Calculated properties

| formula | space group | case | method | remark | result | observed |
|---|---|---|---|---|---|---|
| Al3O7V | R3m | - | DFT-PBEsol | - | energy of formation -2.8 eV/atom | - |
| Fe3Mn2Pd3 | Pmmm | +1.6% (001) biaxial strain, out-of-plane dimension fixed | DFT-PBEsol | not the ground state | density of states within about 0.2 eV of the Fermi level 1.057 states/eV per atom; spin polarisation near the Fermi level -59.38 %; largest spin moment on one atom 3.569 μB; energy relative to the unstrained cell 6.950 meV/atom; mean in-plane stress, positive in tension 5.038 GPa | - |
| LaPtRuSi2 | P4/nmm | - | DFT (LDA) | - | computed band gap 0.0 eV | - |
| MgPb4SSe4 | I4/m | -0.5% (001) biaxial strain | DFT-HSE06 | - | volume 27 Å³/atom | - |
| Au3CuIr4Ni2Pt6 | P1 | at a pressure of 1.5 GPa | DFT-HSE06 | - | computed band gap 0.0 eV | - |
| HfRuTa6 | Pmmm | - | v2-sregTM | - | density of states within about 0.4 eV of the Fermi level 1.024 states/eV per atom | - |
| Fe4IrNiGe2 | P-4m2 | - | rVV10 | doubtful: it includes the strain energy of another functional's geometry | energy of formation 0.0 eV/atom | - |
| cubic double perovskite Sr2WCdO6 | Fm-3m | - | DFT-PBEsol | - | computed smallest direct gap 3.076 eV | - |
| orthorhombic perovskite magnesium metagermanate | - | - | rev-vdW-DF2 | - | volume 9 Å³/atom | MgGeO3 (C2/c): volume = 10.88 Å³/atom (293 K, diffraction) |
| NdCN2F | Cmcm | - | r2SCAN+SOC | - | hole mass (harmonic mean over directions) 0.744 m_e; largest spin moment on one atom 2.678 μB; largest orbital moment on one atom, in size 0.439 μB | - |
| wurtzite cadmium(II) oxide | P63mc | uniaxial strain ∥ [11-20]: -2% | PET-OMat-S (machine-learned potential) | - | energy relative to the unstrained cell 1.404 meV/atom; uniaxial stress, positive in tension -1.339 GPa | - |
| NbCoSi | Imma | - | MACE-MPA-0 (machine-learned potential) | - | bulk modulus 270 GPa | - |
| AlNi6Se2 | I4mm | - | MS1 | doubtful: the average over energy may be far from the value at the Fermi level itself, and can even change the other way | density of states within about 0.2 eV of the Fermi level 0.586 states/eV per atom | - |
| CuNi2Sn | Fm-3m | - | MS1 | - | density of states within about 0.2 eV of the Fermi level 0.518 states/eV per atom; mean Fermi velocity 6.502 10⁵ m/s | - |
| CrRu3 | Pm-3m | uniaxial strain ∥ [001]: +1.6% | vdW-DF-cx | - | computed band gap 0.0 eV | - |
| Pt2S4Se2Sn | P3m1 | +0.75% (0001) biaxial strain | r2SCANh | - | computed band gap 1.3 eV | - |